HSE06+D3 run on tolbachite (copper dichloride) finished: calculated least direct gap = 2.89 eV
r2SCAN+D4 run on uranium trialuminide [No. 221] finished: lattice constant a = 4.271 Å [observed: a = 4.262 Å (L1_2)]
r2SCAN0 run on Y2Mo4O15 [No. 14] finished: calculated band gap = 6.04 eV [observed: optical gap 3.5 eV (roughly, from a Tauc plot for an indirect gap, at an unstated temperature, by diffuse reflectance, on a powder)]
optB88-vdW run on cadmium monoantimonide [No. 61] finished: isotropic shear modulus = 17.5 GPa, isotropic Young's modulus = 45.9 GPa, isotropic Poisson's ratio = 0.313, elastic constant C11 = 57.7 GPa, elastic constant C12 = 31.9 GPa, elastic constant C13 = 27.1 GPa
BEEF-vdW run on hcp scandium finished: spin moment of Sc = 0.31 μB
rVV10 run on Ag7PbP3S12 [No. 14] finished: lattice constant a = 10.979 Å, lattice constant b = 9.925 Å, lattice constant c = 21.492 Å, cell angle β = 119.10 degrees
rev-vdW-DF2 run on monoclinic purple tungsten oxide finished: net moment = 0.00 μB per atom
vdW-DF2 run on Pb4Ga4GeS12 [No. 114] finished: lattice constant a = 13.213 Å, lattice constant c = 6.391 Å [observed: a = 12.673, c = 6.128 Å (293 K, diffraction)]
PBE+D3 run on wolframite-type magnesium wolframate (remark: of the electrons alone, at long wavelengths) finished: refractive index = 2.09, birefringence = 0.229 [observed: refractive index 2.2027 (at 633 nm, greatest principal value, prism coupler)]
vdW-DF3-opt2 run on GdAgGe [No. 189] finished: volume = 20.9 Å³ per atom [observed: volume 20.92 Å³/atom (diffraction)]
BLYP run on Cu2CdSiS4 [No. 31] finished: volume = 20.8 Å³ per atom [observed: volume 19.24 Å³/atom (diffraction)]
PET-MAD (a learned potential that was trained on r2SCAN), at its own relaxed structure and not DFT's run on delta-yttrium(II) hydride finished: volume = 11.8 Å³ per atom [observed: volume 12.02 Å³/atom (diffraction)]
revPBE run on CsGdCdSe3 [No. 63] (remark: in its own antiferromagnetic order) finished: net moment = 0.00 μB per atom
revTPSS run on MnPSe3 [R-3] (remark: it relaxed far from the starting structure; in its own antiferromagnetic order) finished: net moment = 0.00 μB per atom
RPBE run on half-Heusler titanium nickel stannide finished: energy of formation = -0.50 eV per atom
RPA run on normal spinel magnesium aluminium oxide, structure from r2SCAN relaxation finished: energy of formation = -3.36 eV per atom [observed: formation enthalpy -2299.9 kJ/mol (spinel)]
rev-vdW-DF2 run on K2B4O7 [P-1] finished: lattice constant a = 6.502 Å, lattice constant b = 9.576 Å, lattice constant c = 10.416 Å, cell angle α = 89.42 degrees, cell angle β = 77.24 degrees, cell angle γ = 78.74 degrees
DFT (r2SCAN) run on Fe3Al2Si3O12 [Ia-3d] finished: spin moment of Fe = 3.53 μB
r2SCAN+D3 run on rock salt thulium monoarsenide (remark: 4f levels left out) finished: calculated band gap = 0.00 eV
PBE, Reuss's bound, as under hydrostatic pressure run on calcite-type zinc(II) carbonate finished: bulk modulus = 109 GPa [observed: bulk modulus 124 GPa (compression equation of state)]
PBE0 run on rutile MnF2 [P42/mnm] finished: isotropic shear modulus = 30.7 GPa, isotropic Young's modulus = 82.8 GPa, isotropic Poisson's ratio = 0.348, elastic constant C11 = 105 GPa, elastic constant C12 = 81.7 GPa, elastic constant C13 = 73.0 GPa [observed: shear modulus 30.84 GPa (rutile, 298 K, Hill average from single-crystal elastic constants, resonance), Poisson's ratio 0.343 (rutile, 298 K, Hill average from single-crystal elastic constants, resonance), C11 102.4 GPa (rutile, single crystal, 300 K, ultrasonic velocity), C12 81.6 GPa (rutile, single crystal, ultrasonic light diffraction), C13 70.9 GPa (295 K, average of earlier room-temperature measurements)]
vdW-DF3-opt2 run on A15 trichromium silicide finished: lattice constant a = 4.487 Å [observed: a = 4.556 Å (A15)]
vdW-DF2 run on L12 ErPt3 finished: volume = 19.1 Å³ per atom [observed: volume 16.63 Å³/atom (diffraction)]
MACE-MPA-0 (a learned potential that was trained on PBE), at its own relaxed structure and not DFT's run on cubic Laves phase LuAl2 finished: energy of formation = -0.49 eV per atom